Simulation summary

## Cu3 Ge4 O12 Sr1 (Im-3)
r2SCAN+U results
maximum local magnetic moment: 0.71 μ_B
magnetisation μ0M: 0.18 T
E(lowest non-FM order) − E(FM): 1 meV per magnetic atom

## La1 O4 Y1 (Cm)
r2SCAN0 results
volume: 14.0 Å³/atom

## CuGa5O8 (F-43m), (100) surface
r2SCAN+U results
surface energy γ: 0.85 J/m²

## Hf4Fe2In5 (Pbam)
r2SCAN results
incompressibility: 100 GPa

## MgCdTeS (P3m1)
Boltzmann equation in r2SCAN+rVV10 results
coherence fraction κC/(κP + κC) at 300 K from r2SCAN BTE calculations: 1.04 %
highest-to-lowest directional ratio of lattice thermal conductivity κl at 300 K obtained by solving the BTE with r2SCAN force constants: 1.60
minimum principal component of κph(300 K) from the BTE at the r²SCAN level: 4.95 W m-1 K-1
mean relative phonon linewidth at 300 K (BTE, r2SCAN): 1.42 %
r2SCAN BTE lattice thermal conductivity at 300 K, averaged over x, y and z: 6.94 W m-1 K-1

## B1 O3 P1 Sr3 (P6₃/mmc)
HSE06 results
calculated Eg^dir: 3.19 eV

## CaSn2As2 (R-3m)
r2SCAN+rVV10 results
magnetic moment: 0.00 Bohr magnetons per atom

## Sb2Se2S (R-3m)
HSE06 results
calculated Eg^dir: 0.36 eV
expt.: Sb2Se2S (alloy, Pnma): band gap 1.25 eV (nanostructure, optical absorption)

## Ag2 Hg1 Si1 Te4 (I-42m)
an independent-particle absorption spectrum (r2SCAN+rVV10, shifted to HSE06's gap) results
calculated optical absorption edge minus bandgap: 0.04 eV
birefringence at a wavelength of 589 nm: 0.547
589 nm refractive index: 3.48

## cubic BaF2 (Fm-3m), (110) surface
r2SCAN results
surface energy γ: 0.46 J/m²
expt.: BaF2 (Fm-3m): surface energy 0.28 J/m² (single crystal, solid-vapour)

## L12 Cu₃Al(221) surface
r2SCAN results
surface energy γ: 1.67 J/m²

## Al5As3S3 (Cm)
HSEsol results
enthalpy of formation: -0.84 eV per atom

## B1 Cu2 Ga1 S4 (I-4)
r2SCAN results
density: 4.29 g/cm3
energy above the convex hull of competing phases: 9 meV per atom
energy of cohesion: 4.15 eV per atom

## Al2 Mg2 S5 (P-3m1)
rev-vdW-DF2 results
calculated bandgap energy: 2.04 eV

## B1 MgSe
r2SCAN results
phonon thermal conductivity κph in the direction where it is highest, from the Boltzmann equation with r2SCAN at 300 K: 10.75 W m-1 K-1

## C14 MgIr₂(10-11) surface
r2SCAN results
surface energy γ: 1.93 J/m²